Simulation summary

K3VTe4 (I-43m, no. 217) by HSE03 => volume per atom 38.8 Å3/atom
SrB2S4 (I4/m, no. 87) by PBEsol => volume per atom 18.8 Å3/atom; vs expt.: SrB2S4 (R-3): volume = 21.93 Å³/atom (diffraction)